Computed values

When rhombohedral V2ZnCa3O8 [R-3m, rhombohedral] is calculated with PET-OMat-S (machine-learned potential), the atomic volume is 13.0 A^3/atom.
When MgRh5 [R32] (-2.4% biaxial strain in the (0001) plane) is calculated with r2SCAN, the atomic volume is 13.6 A^3/atom.
When trigonal Hg2Cd3MgS6 [P3m1, trigonal] is calculated with r2SCAN, the atomic volume is 25.2 A^3/atom.
When tetragonal Ni2AuRhGe2 [P4mm, tetragonal] is calculated with PBEsol, the atomic volume is 13.5 A^3/atom.
When Hg5S2Te3 [I-4m2] is calculated with r2SCAN, the atomic volume is 31.5 A^3/atom.
When Mo3C2 [R-3c] is calculated with r2SCAN+SOC, the atomic volume is 11.7 A^3/atom.
We ran r2SCAN on Ga3AlBi3As [Pm] and found that its atomic volume is 29.6 A^3/atom.
When trigonal RhNa2O2F [P-3m1, trigonal] is calculated with r2SCAN+D3(BJ), the atomic volume is 10.9 A^3/atom.
When tetragonal AlAuCa [P4/nmm, tetragonal] is calculated with PET-MAD-S 1.6 (machine-learned potential), the atomic volume is 22.4 A^3/atom.
We ran PET-OMAD-S (machine-learned potential) on monoclinic Ge2SnTe2S2 [Cm, monoclinic] and found that its atomic volume is 24.9 A^3/atom.
We ran HSE06 on trigonal SnSiC [P-3m1, trigonal] (+3% uniaxial strain along [1-100]) and found that its atomic volume is 18.0 A^3/atom.
We ran r2SCAN on tetragonal ZnNbSc2 [P4/mmm, tetragonal] and found that its atomic volume is 19.5 A^3/atom.
When hexagonal ZnRbAs [P-6m2, hexagonal] is calculated with HSE06, the atomic volume is 28.8 A^3/atom.
We ran SevenNet-l3i5 (machine-learned potential) on cubic IrNbTaHf [F-43m, cubic] and found that its atomic volume is 17.7 A^3/atom.
When cubic HgSr2Ge [Fm-3m, cubic] is calculated with r2SCAN, the atomic volume is 29.7 A^3/atom.
When chalcostibite copper antimony disulphide [Pnma, orthorhombic] (+1% uniaxial strain along [001]) is calculated with r2SCAN, the atomic volume is 21.1 A^3/atom. As measured, unstrained CuSbS2 (Pnma) has a volume of 20.70 Å³/atom (diffraction).